According to DFT-PBE, γ-CuI [F-43m] (at 8 GPa) (remark: without LO-TO splitting) has a highest Γ-point phonon frequency of 178 1/cm. When CuI (F-43m) at ambient pressure is measured, the highest zone-centre phonon is 126 cm⁻¹ (300 K, inelastic neutron scattering).
According to DFT-r2SCAN, LiBaScTeO6 [F-43m] has a directionally averaged hole effective mass (harmonic mean) of 0.981 m_0.
At the r2SCAN+D3(BJ) level, CsKTeCl6 [F-43m] ((111) in-plane biaxial strain of +3%) shows a calculated smallest valence-to-conduction band gap at the same k-point of 3.026 eV.
According to DFT-PBEsol, CuScGaO4 [R3m] has a formation enthalpy of -2.1 eV atom⁻¹.